First-principles data

OFR2 run on Sn4As3 in R-3m (remark: without LO-TO splitting) finished: highest-frequency Γ mode without LO–TO splitting = 170 cm⁻¹; vs experimental value: Sn4As3 (R3m): highest zone-centre phonon = 178 cm⁻¹ (single crystal, polarized Raman)
optB86b-vdW run on Mn2ZnAs2 in P-3m1 finished: volume = 17.5 A^3/atom; vs experimental value: volume = 19.13 Å³/atom (diffraction)